First-principles data

Calculations on Rb$_{2}$In$_{2}$As$_{2}$O in C2/m, monoclinic with PBEsol (remark: doubtful) yield a static dielectric constant ε$_{0}$ of 15.0.

With PET-OMAD-S (machine-learned potential), we obtain for a neutral Ru vacancy (site 1 of 11) in Ru15Rh in Amm2 (48-atom cell, Ru-rich) an E$_{f}$ of 2.64 eV.

Calculations on Sr$_{4}$STe$_{3}$ in Cmmm, orthorhombic with HSE06 yield a calculated energy gap of 2.40 eV.

Calculations on Pd4Fe7PtCo4Ni4 in I4mm with EAM (force field) yield a polycrystalline shear wave velocity of 2.246 km s⁻¹ and a Debye temperature (elastic) of 328.0 K.

Calculations on Os substituting for Ru in BaRuO4F in C2/m (1 in 4) with LC-ωPBE yield a total spin moment per cell of 4 μ_B and a maximum local spin moment of 0.451 μ_B.

Calculations on Al at the Sn position in Ti$_{3}$Sn in Pm-3m, cubic (site fraction 1/8) with PBEsol yield a substitution energy of 0.22 eV.

With HSE06, we obtain for Ag$_{2}$AlGaTe$_{4}$ in P2$_{1}$, monoclinic a calculated energy gap of 1.57 eV.

With r2SCAN, we obtain for Mn at the Pd position in pyrite-type palladium diselenide (site fraction 1/8) an electronic density of states near the Fermi level (within about 0.4 eV) of 0.568 states/eV per atom.

Calculations on Pb substituting for Al (site 1 of 2) in D022 TiAl3 in I4/mmm (1 in 27) with PBEsol yield a substitution energy of 1.41 eV.

With PBEsol, we obtain for Pt at the Zn position in ilmenite-type zinc metastannate (site fraction 1/8) (remark: doubtful) a calculated widest DOS gap near the Fermi level E$_{F}$ of 0.616 eV. Measurements on undoped ZnSnO3 (R-3) find an optical gap of 3.7 eV (at an unstated temperature, by optical absorption).

Calculations on a neutral Mo-on-W antisite in B2 WMo (32-atom supercell, Mo-rich conditions) with r2SCAN yield an E$_{f}$ of 0.01 eV.

With CAM-B3LYP, we obtain for Cu at the Co position (site 2 of 2) in Co$_{3}$Se$_{4}$O$_{10}$Cl$_{2}$ in C2/m, monoclinic (site fraction 1/6) a calculated electronic gap between occupied and empty levels of 6.196 eV, a total spin moment per cell of 16 μ_B and a maximum local spin moment of 2.710 μ_B.

Calculations on La$_{2}$OS$_{2}$ in Cmc2$_{1}$, orthorhombic with PBEsol yield an electron effective mass of 0.61 m0.

Calculations on inverse trirutile Cr$_{2}$WO$_{6}$ with r2SCAN (remark: not the ground state) yield a maximum local spin moment of 2.540 μ_B. Experimentally, it has an ordered moment of 2.14 μB (for Cr, 4.2 K).

Calculations on the CsAcS$_{2}$(11-20) surface in R3m, rhombohedral (film 4.4 angstroms in thickness) with mBEEF yield an E$_{vac}$ − E$_{CBM}$ of 1.83 eV.

Calculations on Ti$_{2}$As in Pnma, orthorhombic with HSE06 yield an electronic density of states near the Fermi level (within about 0.4 eV) of 0.559 states/eV per atom.

Calculations on a neutral Ta-on-W antisite (6-fold site) in TaW2MoAs6 in Cm (30-atom cell, from the pure elements) with HSE06 (remark: doubtful: it includes the strain energy of another functional's geometry) yield an E$_{f}$ of -0.70 eV.

Calculations on Ba substituting for Sr in Sr2CoPdN in P4/mmm (1 in 12) with LDA (remark: doubtful: it includes the strain energy of another functional's geometry) yield a substitution energy of 0.33 eV.

With PBEsol, we obtain for La$_{4}$Zn$_{4}$AlIn$_{3}$ in Pm, monoclinic an average volume per atom of 23.8 Å³/atom.

With r2SCAN, we obtain for Ti$_{4}$RuPd in P4/mmm, tetragonal a lattice parameter along the a axis of 3.081 Å, a length of lattice vector c of 9.817 Å, a crystal density of 7.108 g cm⁻³, a mean NN distance of 2.691 Å and a closest atom–atom distance of 2.656 Å.

With HSEsol, we obtain for MoReS$_{3}$Te in Pm, monoclinic an electronic density of states near the Fermi level (within about 0.4 eV) of 0.311 states/eV per atom.

Calculations on a neutral Ni vacancy in YPt3Ni2 in P6/mmm (36-atom cell) with vdW-DF-C09 yield an electronic density of states near the Fermi level (within about 0.4 eV) of 0.904 states/eV per atom.

With WC, we obtain for the Hf$_{3}$Mn$_{2}$Ag(110) surface in P4/mmm, tetragonal (film 6.6 angstroms in thickness) a net magnetic moment μ of 0.43 μ_B/atom.

With PET-OMAD-S (machine-learned potential), we obtain for Pd7InSb2As2 in C2/m an average volume per atom of 19.0 Å³/atom.